1. monoclinic FrLi₃S₂ (C2/m): DFT-r2SCAN francium electric field gradient (V_zz) -19.8 ×10²¹ V/m², (V_xx − V_yy)/V_zz at the Fr site 0.08
2. RbPuP2S7 (P21/c): DFT-r2SCAN atomic volume 25.7 Å3/atom; vs experiment: volume = 24.93 Å³/atom (diffraction)
3. hexagonal PbS₂Ta (P6₃/mmc): DFT-r2SCAN electronic density of states at the Fermi level N(E_F) 0.30 per eV per atom
4. C12H16Cl2CuN4O2 (P-1): r2SCAN+rVV10 shifted to the HSE06 gap zero-frequency electronic refractive index 1.73, high-frequency dielectric constant 2.99, index of refraction at 589 nm 1.76, long-wavelength birefringence 0.239, birefringence at 589 nm 0.257, Abbe's number 28
5. tetragonal Cu₂LaO₄Sb₂Te₂ (I4/mmm): r2SCAN+rVV10 C11 136 GPa, C12 57.6 GPa, C13 31.7 GPa, C33 81.2 GPa, C44 24.5 GPa, C66 56.7 GPa
6. monoclinic BiFeO₅Pa (C2/c): r2SCAN+U shifted to the HSE06 gap RI at 589 nm (vibration direction 4° from a) 2.34, refractive index n_b at 589 nm 2.47, n (λ = 589 nm, E nearly ⊥ ab) 2.62
7. hexagonal As₃K₂Mo₃ (P6̄m2): r2SCAN+rVV10 free-carrier plasma frequency 1.64 eV, Fermi velocity v_F (rms) 2.75 ×10⁵ m/s, ρ_0 × λ 59.7 ×10⁻¹⁶ Ω m², ω_p,min 0.71 eV, largest principal plasma frequency 2.65 eV, resistivity–mean free path product along the best axis 25.8 ×10⁻¹⁶ Ω m²
8. monoclinic Ag₃CsSe₂ (C2/m): r2SCAN+rVV10 VB1–VB2 splitting 0.01 eV
9. Ti3Nb3GeSi2 (P-62m): DFT-r2SCAN electronic density of states at the Fermi level N(E_F) 0.61 per eV per atom
10. monoclinic K₃Pu₂S₆Ti (C2/m): DFT-r2SCAN net magnetic moment μ 0.92 Bohr magnetons per atom
11. MgSbF5 (P21/c): r2SCAN shifted to the HSE06 gap energy at which direct absorption first reaches 1 per micrometre 6.20 eV, theoretical onset energy in excess of the band gap E_g 0.60 eV, energy at which direct absorption first reaches 10 per micrometre 6.46 eV, direct optical absorption coefficient α at λ = 589 nm 0.00 per μm, ideal solar cell efficiency for a 0.5 μm thick absorber with direct absorption only 0.0 %
12. Cu15AuZn4 (P4/mmm): DFT-r2SCAN shortest Cu–Cu distance 2.55 Å, shortest Cu–Zn bond length 2.55 Å, shortest Cu–Au bond length 2.59 Å
13. monoclinic Ga₃La₂Si₂ (C2/m): DFT-r2SCAN La 5d projected DOS at the Fermi level (states/eV per La atom) 0.45, La 4f projected DOS at the Fermi level (states/eV per La atom) 0.072, Ga 4s projected DOS at the Fermi level (states/eV per Ga atom) 0.056, Ga 4p projected DOS at the Fermi level (states/eV per Ga atom) 0.21, Si 3p projected DOS at the Fermi level (states/eV per Si atom) 0.18
14. rhombohedral CdCl₃Na (R3̄): DFT-r2SCAN r2SCAN E_g w/o SOC 4.53 eV
15. tetragonal Mn₃Pt₁₂Sb (P4/mmm): DFT-r2SCAN antimony electric field gradient (V_zz) 5.09 ×10²¹ V/m², (V_xx − V_yy)/V_zz at the Sb site 0.00, magnitude of C_Q(Sb) 66.9 MHz, highest-frequency Sb NQR line 20.1 MHz
16. ScZrFe2 (Fm-3m): DFT-r2SCAN bare Drude plasma energy 3.35 eV, lowest volume plasmon energy E_p 14.00 eV, −Re(ε)/Im(ε) at a wavelength of 633 nm 0.07, total solar absorptance of an opaque surface 42 %, visible light transmission (VLT) through a 10 nm film 24 %, absorptive part ε_2 of the interband dielectric function averaged from 800 to 2500 nm 33